With r2SCAN, we obtain for EuAg2Si2 (I4/mmm) a magnetic moment per atom of 1.36 μ_B/atom.
Calculations on ordered Ru2NiAl1.5Ga1.5 (I4/mmm, No. 139) with r2SCAN yield a bulk modulus B0 of 203 GPa.
With HSE06, we obtain for LaZn2Ge2 (P-3m1) a calculated band gap Eg of 0.00 eV.
Calculations on Nb2CrZn (P4/mmm) (on the lattice of Nb2MoZn) with r2SCAN yield an average nearest-neighbor distance of 2.755 angstrom and an average Cr-site bond length (14 nearest neighbors) of 2.935 angstrom.
With PET-OMat-S (machine-learned potential), we obtain for Cs2CaMnBr6 (P-3m1, No. 164) (remark: without LO-TO splitting) a highest phonon wavenumber at q = 0 (without LO–TO splitting) of 240 1/cm.
Calculations on CaIrO3-type MgSiO3 (+2% strain applied along the [010] axis) with PET-OMat-S+D3(BJ) (machine-learned potential) yield a V/N of 8.3 A^3/atom. In the lab, unstrained MgSiO3 (Pbca) shows a volume of 10.41 Å³/atom (diffraction).
With HSE06, we obtain for rutile GeO2 (P42/mnm) (-1.5% biaxial strain in the (110) plane) a calculated band gap Eg of 4.16 eV. As measured, unstrained GeO2 (rutile, P42/mnm) has a band gap of 4.68 eV.
Calculations on Ag2ZnSe4 (I41/a) with r2SCAN yield a wavenumber of the lowest-lying optical phonon at the Brillouin zone centre (negative if imaginary) of -33.36 1/cm.
Calculations on ordered Sr0.5Ca0.5AgP (P-3m1, No. 164) with TM (remark: doubtful: the gap is so narrow that the bands may be inverted) yield an orientationally averaged effective hole mass (harmonic average) of 0.085 m0.
Calculations on GaAlBP3 (Imm2, No. 44) (constrained to the GaAlBAs3 lattice) with HSE06 yield an average nearest-neighbor distance of 2.300 angstrom and an average P-site bond length (4 nearest neighbors) of 2.340 angstrom.
With PET-OMat-S (machine-learned potential), we obtain for ordered Zn0.25Cd0.75Te (Amm2, No. 38) a lattice thermal conductivity (κxx + κyy + κzz)/3 at 300 K of 3.885 W/(m K) and an isotopically pure lattice thermal conductivity κ_pure at 300 K, averaged over x, y and z of 3.947 W/(m K).
With SevenNet-l3i5+D3(BJ) (machine-learned potential), we obtain for SrVF6 (R-3m, No. 166) ((11-20)-plane biaxial strain: +1%) (remark: without LO-TO splitting) a highest phonon wavenumber at q = 0 (without LO–TO splitting) of 580 1/cm.
With PET-MAD-S 1.6 (machine-learned potential), we obtain for ordered SnYCuAs1.5P0.5 (Cm, No. 8) a wavenumber of the lowest-lying optical phonon at the Brillouin zone centre (negative if imaginary) of 62.26 1/cm.
With r2SCAN, we obtain for Ca2AuO2Br (R-3m, No. 166) (under biaxial strain of -4.5% in the (0001) plane, other dimensions fixed) an average nearest-neighbor distance of 2.228 angstrom, a d_min(O–first shell) of 2.001 angstrom and a longest O–neighbour distance in the first coordination sphere of 2.180 angstrom.
With PBEsol, we obtain for ordered GdCuGe0.5Sn0.5 (P-6m2, No. 187) a magnetic moment per atom of 2.35 μ_B/atom.
With HSE06, we obtain for Mo2O3 (R-3c) (+0.5% uniaxial strain along [11-20]) a V/N of 10.3 A^3/atom.
Calculations on V2WTa2 (R-3m, No. 166) with PBEsol yield a (ρλ)_ab of 4.810 10⁻¹⁶ Ω m², a bulk resistivity × MFP, c direction of 5.247 10⁻¹⁶ Ω m², a νH of 0.380, a speed of sound (longitudinal, polycrystalline) of 4.609 km/s, a transverse sound velocity vt of the polycrystalline aggregate of 2.029 km/s and a θD from the mean sound velocity of 274.5 K.
Calculations on Cu2SnS3 (Imm2) (-1% biaxial strain in the (001) plane) with r2SCAN yield a V/N of 19.8 A^3/atom. When unstrained Cu2SnS3 (Cc) is measured, the volume is 20.11 Å³/atom (diffraction).
With optB88-vdW, we obtain for AuSn2In (I-4m2, No. 119) (constrained to the AuAg2In lattice) (remark: doubtful) a Fermi-surface average of vF of 12.54 10⁵ m/s.
Calculations on In2Ga2PAs3 (P3m1) (+2.4% uniaxial strain along [0001]) with r2SCAN (remark: without LO-TO splitting) yield a highest phonon wavenumber at q = 0 (without LO–TO splitting) of 318 1/cm.
Calculations on cubic Na3Sb (-0.5% strain applied along the [001] axis) with PBEsol yield a wavenumber of the lowest-lying optical phonon at the Brillouin zone centre (negative if imaginary) of 86.32 1/cm.
Calculations on Sr3Bi2O8 (R-3m, No. 166) with HSE06 yield a V/N of 17.0 A^3/atom.
With MACE-MPA-0 (machine-learned potential), we obtain for MnInNO (Pmc2_1, No. 26) (remark: not the ground state; without LO-TO splitting) a highest phonon wavenumber at q = 0 (without LO–TO splitting) of 495 1/cm.
With LDA+U+SOC, we obtain for SrAg4Sb2 (R-3m, No. 166) a density of states within about 0.2 eV of the Fermi energy of 0.178 states/eV per atom.
Calculations on AgLi2AsS4 (I-42m, No. 121) with PBEsol (remark: doubtful) yield a κph ∥ c at 300 K of 1.406 W/(m K).
With PBEsol, we obtain for LiYRhSb (F-43m) (remark: doubtful) a total (electronic + ionic) dielectric constant of 28.6.
With r2SCAN, we obtain for SrMgCu2Zn2 (P-3m1, No. 164) a wavenumber of the lowest-lying optical phonon at the Brillouin zone centre (negative if imaginary) of 83.84 1/cm.
With rMS-RPBEl, we obtain for Y2NiZn (P4/mmm, No. 123) a V/N of 21.2 A^3/atom.
With PBEsol, we obtain for Hf2CS (R3m, No. 160) (remark: doubtful) a phonon-limited basal-plane resistivity at 300 K of 26.98 micro-ohm cm, a phonon-limited electrical resistivity ρc at 300 K of 52.35 micro-ohm cm, a λ of 0.102 and a mean free path le of conduction electrons at 300 K of 25.87 nm.
With PET-OMAD-S (machine-learned potential), we obtain for AuPdSn (F-43m, No. 216) a wavenumber of the lowest-lying optical phonon at the Brillouin zone centre (negative if imaginary) of 110.3 1/cm.
With TM, we obtain for TiV4W (F-43m) a V/N of 14.3 A^3/atom.
With HSE06, we obtain for Cu2YGaSe4 (I-42m, No. 121) a calculated band gap Eg of 2.14 eV.